Task: estimate the DFT (PBEsol) result for monoclinic InGa3N3As [Cm, #8].
Answer: D_calc 6.150 g/cm3, mean nearest-neighbour (NN) spacing 2.050 Å, unit-cell edge length a 11.51 Å, cell parameter along the b axis 3.458 Å, c lattice constant 6.056 Å and ∠(a, c) of the conventional cell 98.79 °

Task: estimate the PET-OMat-S (machine-learned potential) result for orthorhombic lithium iron phosphate [Fdd2, #43].
Answer: ΔE (vs. Pnma phase) 48.29 meV/atom

Task: estimate the PET-OMat-S (machine-learned potential) result for Mn2SeTe [P3m1] (remark: not the ground state).
Answer: arithmetic mean of the Voigt and Reuss shear moduli 11.52 GPa, Young's modulus (Voigt–Reuss–Hill average) 31.17 GPa, C11 49.96 GPa, C12 28.01 GPa, C13 26.32 GPa and C33 57.54 GPa

Task: estimate the GW (G0W0 from PBE) result for Cs2TlBiF6 [Fm-3m].
Answer: calculated direct band gap 4.103 eV

Task: estimate the DFT-LDA result for cubic cobalt ruthenium silicide (Co2RuSi) [Fm-3m, #225] (fixed Co2FeSi cell).
Answer: mean nearest-neighbour (NN) spacing 2.377 Å and mean Ru-site bond distance (CN = 8) 2.377 Å

Q: What does DFT (PBEsol) give for Sr2TiRuO6 [P4/mmm] (+2.4% biaxial strain in the (100) plane) (remark: doubtful)?
A: The total energy per atom referenced to zero strain is 12.08 meV/atom and the average of the two in-plane principal stresses (tension taken as positive) is 7.190 GPa.

Task: estimate the SevenNet-l3i5 (machine-learned potential) result for AuInHf2O6 [P4/mmm].
Answer: formation energy -2.1 eV per atom

Experimentally, Mn2P (P-62m) has a volume of 12.26 Å³/atom (diffraction).
Task: estimate the revTPSS result for hexagonal dimanganese phosphide [P-62m, #189] (ferromagnetic).
Answer: volume per atom 11 Å³ per atom

Q: What does DFT (PBEsol) give for FeCoPdNi [Pmmm]?
A: The density of states within about 0.2 eV of the Fermi energy is 0.755 states/eV per atom, the spin polarization around the Fermi energy is -62.11 % and the largest single-site spin moment (m_max) is 2.905 μ_B.

Task: estimate the LAK result for orthorhombic thallium indium iodide (Tl2InI3) [Cmmm, #65] (at 3 gigapascals).
Answer: average electron effective mass 0.25 m₀

Task: estimate the DFT (PBE) result for PrZrFeGe4 [Cmcm].
Answer: unit-cell edge length a 3.848 Å, cell parameter along the b axis 36.96 Å and c lattice constant 3.829 Å

Q: What does PBE+rVV10L give for trigonal Hf2MoCN2 [P3m1, #156]?
A: The volume per atom is 11 Å³ per atom.